compound; symmetry; system; method; remark; result; expt.
CdCl2; R-3m; -; AM05; "it relaxed far from the starting structure; without LO-TO splitting"; highest-frequency Γ mode without LO–TO splitting 218 cm-1; -
pyrite-type NiSe₂; -; -; LDA; -; ΔE_f -0.33 eV per atom; formation enthalpy -108.78 kJ/mol
B1 MgO; -; -; SCAN; without LO-TO splitting; highest-frequency Γ mode without LO–TO splitting 404 cm-1; highest zone-centre phonon 396 cm⁻¹ (rocksalt, single crystal, 300 K, infrared spectroscopic ellipsometry)
NiLaC₂; Amm2, #38; -; r2SCAN+D3; -; atomic volume 13.7 Å³ per atom; -
orthorhombic SiSe2; Ibam; on the r2SCAN+rVV10 structure; HSE06 with spin-orbit coupling; -; theoretical min. direct gap 2.85 eV; -
Au₂Zr; I4/mmm, #139; -; vdW-DF2; -; atomic volume 21.0 Å³ per atom; -
zinc-blende BN; -; -; r2SCAN-L; -; frequency of the q = 0 transverse optical mode 1018 cm-1; zone-centre TO phonon 1060 cm⁻¹ (cubic)
hübnerite (WMnO₄); -; -; revPBE+D3; "D3 may have made this false; in its own antiferromagnetic order"; magnetic moment per atom 0.00 μ_B/atom; -
NdFeO3; Pnma; -; revTPSS; -; ΔE_f -2.42 eV per atom; formation enthalpy -1360 kJ/mol (compiled experimental thermochemistry)
211 MAX phase AlNb₂C; -; -; rev-vdW-DF2; -; "polycrystalline shear modulus G 117 GPa; Young's modulus (isotropic average) 288 GPa; polycrystalline Poisson's ratio ν 0.232; elastic tensor component C11 319 GPa; elastic tensor component C12 95.6 GPa; elastic tensor component C13 122 GPa"; shear modulus 117 GPa (polycrystal, ultrasonic speeds of sound), Young's modulus 294 GPa (polycrystal), Poisson's ratio 0.21 (polycrystal, ultrasonic speeds of sound)
Hg₃Se₂Br₂; C2/m, #12; -; B3LYP; it relaxed far from the starting structure; "lattice constant a 20.092 Å; unit cell dimension b 9.852 Å; cell length c 9.755 Å; angle β between lattice vectors a and c 90.54 deg"; a = 17.529, b = 9.408, c = 9.775 Å (on the paper's own axes)
VCuRb₂S₄; Fddd, #70; -; optB86b-vdW; -; atomic volume 25.9 Å³ per atom; volume 26.55 Å³/atom (293 K, diffraction)
Na2Be4(B2O5)(BO3)2; P1; -; optB88-vdW; -; ΔE_f -2.74 eV per atom; -
Cu3N; Pm-3m; -; PBE; without LO-TO splitting; highest-frequency Γ mode without LO–TO splitting 626 cm-1; Cu3N (cubic anti-ReO3, Pm-3m): highest zone-centre phonon 629.1 cm⁻¹ (film, FTIR reflectivity and transmissivity)
AlN; F4̄3m, #216; -; vdW-DF3-opt2; -; ΔE_f -1.57 eV per atom; AlN (P63mc): formation enthalpy -318 kJ/mol (298.15 K)
tephroite (Mn₂SiO₄); -; -; r2SCAN+D4; -; theoretical min. direct gap 2.28 eV; -
Bi7O5F11; C2; -; revTPSS; -; theoretical E_gap 4.06 eV; band gap 4.05 eV (UV-vis diffuse reflectance)
FeV2O4; Fd-3m; -; PBE0; -; "μ_spin(Fe) 3.37 Bohr magnetons; μ_spin(V) 1.56 Bohr magnetons"; ordered moment 0.85 μB (spinel, for V)
MnCu₆La₄S₁₀; P1̄, #2; -; rVV10; -; magnetic moment per atom 0.24 μ_B/atom; -
ThMn12-type Be₁₂Ti; -; -; rev-vdW-DF2; -; magnetic moment per atom 0.00 μ_B/atom; -
monoclinic GeP; -; -; RPBE; it relaxed far from the starting structure; atomic volume 30.9 Å³ per atom; volume 20.75 Å³/atom (90 K, diffraction)
EuIG (Fe₅Eu₃O₁₂); -; -; r2SCANh; -; "μ_spin(Eu) 5.96 Bohr magnetons; μ_spin(Fe) 3.97 Bohr magnetons"; -
tetragonal WCaO₄; -; -; r2SCAN0; without LO-TO splitting; highest-frequency Γ mode without LO–TO splitting 967 cm-1; highest zone-centre phonon 912 cm⁻¹ (scheelite, single crystal, Raman, Ag mode)
Tl2S; R3; -; OFR2; -; "lattice constant a 12.207 Å; cell length c 18.145 Å"; a = 12.12, c = 18.175 Å (carlinite)